{"formula": "Ag2SbO4", "sg": "P4122", "xc": "r2SCAN meta-GGA", "pressure coefficient of the band gap dE_g/dP [meV/GPa]": -1.5, "calculated band gap volume deformation potential [eV]": 0.16, "calculated hydrostatic deformation potential of the lowest direct gap (dE/d ln V) [eV]": -0.17, "logarithmic derivative of the magnetic moment with respect to volume": 0.16, "bulk modulus of elasticity [GPa]": 110}
{"formula": "NaOH·H2O", "sg": "Pbca, no. 61", "xc": "r²SCAN+rVV10", "pressure coefficient of the band gap dE_g/dP [meV/GPa]": 125, "calculated band gap volume deformation potential [eV]": -3.54, "calculated hydrostatic deformation potential of the lowest direct gap (dE/d ln V) [eV]": -3.70, "bulk modulus of elasticity [GPa]": 28.3}
{"formula": "AgInSnSe4", "sg": "I-4, no. 82", "xc": "r²SCAN+rVV10", "pressure coefficient of the band gap dE_g/dP [meV/GPa]": -24.4, "calculated band gap volume deformation potential [eV]": 0.80, "calculated hydrostatic deformation potential of the lowest direct gap (dE/d ln V) [eV]": 0.80, "bulk modulus of elasticity [GPa]": 32.9}
{"formula": "LaPN2", "sg": "C2/c, no. 15", "xc": "r2SCAN meta-GGA", "pressure coefficient of the band gap dE_g/dP [meV/GPa]": -33.3, "calculated band gap volume deformation potential [eV]": 2.62, "calculated hydrostatic deformation potential of the lowest direct gap (dE/d ln V) [eV]": 0.64, "bulk modulus of elasticity [GPa]": 78.6}
{"formula": "Cu(PF6)F", "sg": "Imma, no. 74", "xc": "r2SCAN meta-GGA", "pressure coefficient of the band gap dE_g/dP [meV/GPa]": -13.8, "calculated band gap volume deformation potential [eV]": 0.15, "calculated hydrostatic deformation potential of the lowest direct gap (dE/d ln V) [eV]": 0.21, "logarithmic derivative of the magnetic moment with respect to volume": -0.02, "bulk modulus of elasticity [GPa]": 10.7}
{"formula": "Bi2NiMnO6", "sg": "C2/c, no. 15", "xc": "r²SCAN+U", "pressure coefficient of the band gap dE_g/dP [meV/GPa]": 24.2, "calculated band gap volume deformation potential [eV]": -3.26, "calculated hydrostatic deformation potential of the lowest direct gap (dE/d ln V) [eV]": -3.24, "logarithmic derivative of the magnetic moment with respect to volume": 0.26, "bulk modulus of elasticity [GPa]": 135}
{"formula": "Zr2TiSe6", "sg": "C2/m", "xc": "r²SCAN+rVV10", "pressure coefficient of the band gap dE_g/dP [meV/GPa]": -61.2, "calculated band gap volume deformation potential [eV]": 1.80, "calculated hydrostatic deformation potential of the lowest direct gap (dE/d ln V) [eV]": 1.42, "bulk modulus of elasticity [GPa]": 29.4}
{"formula": "InTaVO6", "sg": "C2/c", "xc": "r²SCAN+U", "pressure coefficient of the band gap dE_g/dP [meV/GPa]": -6.2, "calculated band gap volume deformation potential [eV]": 1.08, "calculated hydrostatic deformation potential of the lowest direct gap (dE/d ln V) [eV]": 0.91, "logarithmic derivative of the magnetic moment with respect to volume": 0.36, "bulk modulus of elasticity [GPa]": 175}
{"formula": "BiMgO3", "sg": "P2_1/c, no. 14", "xc": "r2SCAN meta-GGA", "pressure coefficient of the band gap dE_g/dP [meV/GPa]": 15.6, "calculated band gap volume deformation potential [eV]": -2.17, "bulk modulus of elasticity [GPa]": 139}
{"formula": "CuSbS2", "sg": "C2/c", "xc": "r2SCAN meta-GGA", "pressure coefficient of the band gap dE_g/dP [meV/GPa]": -40.8, "calculated band gap volume deformation potential [eV]": 1.14, "bulk modulus of elasticity [GPa]": 27.9, "experiment": "CuSbS2 (Pnma): bulk modulus = 49 GPa (single crystal, synchrotron single-crystal XRD in neon)"}
{"formula": "Bi3Ga5O12", "sg": "Ia-3d", "xc": "r2SCAN meta-GGA", "pressure coefficient of the band gap dE_g/dP [meV/GPa]": 19.0, "calculated band gap volume deformation potential [eV]": -3.12, "calculated hydrostatic deformation potential of the lowest direct gap (dE/d ln V) [eV]": -3.01, "bulk modulus of elasticity [GPa]": 165}
{"formula": "AgIn5S8", "sg": "C2, no. 5", "xc": "r²SCAN+rVV10", "pressure coefficient of the band gap dE_g/dP [meV/GPa]": 4.1, "calculated band gap volume deformation potential [eV]": -0.14, "calculated hydrostatic deformation potential of the lowest direct gap (dE/d ln V) [eV]": -0.14, "bulk modulus of elasticity [GPa]": 34.8, "experiment": "AgIn5S8 (spinel, Fd-3m): pressure slope of the gap = 47 meV/GPa (298 K, indirect gap, optical absorption)"}